Simulation summary

formula & space group & method & calculated band gap [eV] & measured \\
\hline
C2H11N2O4P & P21/c & HSE & 6.84 & - \\
CrTeS & F-43m & HSE & 0.00 & - \\
monoclinic ZrO2 & P21/c & HSE & 5.21 & band gap 5.5 eV \\
AuC3NH5Cl & P2_1/m & HSE & 4.37 & - \\
K3CuTe2 & R-3c & HSE & 2.92 & - \\
CrCoRu & P21/m & r²SCAN & 0.00 & - \\
Cs2S2O3 & P2_1/c & r²SCAN & 4.52 & - \\
C14H15FN2O2S & P-1 & HSE & 3.93 & - \\
Ca2Sb & P4/nmm & HSE & 0.00 & - \\
pyrargyrite (silver thioantimonite) & - & GW (G0W0 from r2SCAN) & 1.73 & band gap 1.91 eV (single crystal, 300 K, optical absorption edge) \\
CuAlIBr3 & P1 & HSE & 4.07 & - \\
RaTe2 & I4/mcm & HSE & 1.24 & - \\